Task: estimate the PBEsol result for BaHfNi4Al6 [P6/mmm] (+2.4% biaxial strain in the (0001) plane, other dimensions held).
Answer: density of states within about 0.4 eV of the Fermi energy 0.628 states/eV per atom, E<sub>strain</sub> 13.22 meV/atom and mean in-plane stress σ<sub>∥</sub> (positive = tensile) 5.236 GPa

Q: What does PBEsol give for tetragonal Pb<sub>2</sub>TiZrO<sub>6</sub> [P4/mmm] (at p = 4.5 GPa)?
A: The atomic volume is 12.9 Å^3/atom.

Task: estimate the MACE-MPA-0+D3(BJ) (machine-learned potential) result for LaTiAl2O6 [I-42m].
Answer: frequency of the lowest Γ-point optical mode (negative values denote imaginary frequencies) -243.9 cm^-1

Q: What does MACE-MPA-0 (machine-learned potential) give for fergusonite LaNbO<sub>4</sub> (ε<sub>biax</sub> = +0.5% in the (010) plane)?
A: The atomic volume is 14.5 Å^3/atom.
In experiments on unstrained LaNbO4 (C2/c), the volume is 13.85 Å³/atom (diffraction).

Q: What does SevenNet-0 (machine-learned potential) give for Li6Hf2Se7 [C2/c]?
A: The bulk modulus B is 37 GPa.

Q: What does HSE06@PBE give for monoclinic MgCd<sub>2</sub>ZnTe<sub>4</sub> [Cm] (+0.5% uniaxial deformation along [001])?
A: The theoretical energy band gap is 1.72 eV.

Q: What does r²SCAN give for YSc2N3 [C2/m] (+3% biaxial strain in the (100) plane, other dimensions held)?
A: The mean in-plane stress σ<sub>∥</sub> (positive = tensile) is 12.98 GPa.

Task: estimate the r²SCAN result for hexagonal KLiS [P6<sub>3</sub>/mmc].
Answer: bulk modulus B 30 GPa

Task: estimate the PET-OMat-S (machine-learned potential) result for orthorhombic Bi<sub>2</sub>WO<sub>6</sub> [Cmce] (-1% uniaxial deformation along [001]).
Answer: E<sub>strain</sub> 0.840 meV/atom and uniaxial stress (+ tensile, − compressive) -1.891 GPa

Q: What does LDA give for In3AlGa2Sb6 [P31m]?
A: The atomic volume is 30.6 Å^3/atom.

Q: What does MS2 give for wurtzite HgTe (at p = 0.5 GPa)?
A: The relative enthalpy ΔH vs. the P3221 polymorph is -20.41 meV/atom.

Task: estimate the PBEsol result for monoclinic InAlN<sub>2</sub> [Cm] (remark: doubtful).
Answer: mean clamped-ion dielectric constant 6.193 and n<sub>∞</sub> (orientational average) 2.489